Calculated properties

Formula & Space group & Case & expt. & Theory & Shear modulus G [GPa] & Elastic modulus (E) [GPa] \\
\hline
SrRuSn4 & I4/mcm & - & - & r²SCAN & 33 & 81 \\
Sr2LuVO6 & Cmc21 & - & - & r²SCAN & 29 & 76 \\
Ti$_{2}$Nb$_{2}$Sn & No. 166 & - & - & r²SCAN & 48 & 129 \\
HfRe$_{2}$ & No. 194 & - & - & GGA-PBE & 75.2 & 206 \\
KBe2(BO3)F2 & R32 & - & - & r²SCAN+rVV10 & 42 & 101 \\
L12 Mn3Sb & Pm-3m & - & - & r²SCAN & 43 & 107 \\
LuSc3O6 & R3 & - & - & r²SCAN & 85 & 220 \\
LaIrAl$_{4}$Si$_{2}$ & No. 123 & - & - & r²SCAN & 61 & 154 \\
MnCoB & No. 69 & - & - & r²SCAN & 142.8 & 346 \\
YMgSn & No. 139 & - & - & r²SCAN & 42 & 103 \\
Cs2BaHgCl6 & Fm-3m & - & - & r²SCAN+rVV10 & 6 & 17 \\
γ-P$_{3}$N$_{5}$ & - & - & - & r²SCAN & 129 & 299 \\
Sr$_{2}$Rh$_{5}$B$_{4}$ & No. 69 & - & - & GGA-PBE & 80.6 & 205 \\
Co2TiGe & Fm-3m & - & - & r²SCAN & 99 & 255 \\
Rb2NaBiF6 & Fm-3m & - & - & GGA-PBE & 15.6 & 40 \\
orthorhombic Mo$_{2}$C & - & - & shear modulus 139 GPa (ultrasonic pulse-echo), Young's modulus 351 GPa (ultrasonic pulse-echo) & r²SCAN & 156.9 & 402 \\
nitratine (NaNO3) & R-3c & - & shear modulus 12 GPa (nitratine, single crystal, 298 K, isotropic average) & r²SCAN & 15.6 & 40 \\
BaAl$_{2}$Sb$_{2}$O$_{7}$ & No. 155 & - & - & r²SCAN & 25 & 65 \\
LuRu2 & Fd-3m & - & - & r²SCAN & 40 & 113 \\
HfCo$_{3}$B$_{2}$ & No. 65 & no spin & - & GGA-PBE & 153 & 383 \\
B2 ScCd & - & - & - & r²SCAN & 36.7 & 94 \\
NaCrSi2O6 & C2/c & - & - & r²SCAN+rVV10 & 81 & 203 \\
YNiSi$_{2}$ & No. 63 & - & - & r²SCAN & 72.7 & 184 \\
VMo$_{2}$C$_{2}$ & No. 12 & - & - & r²SCAN & 156 & 396 \\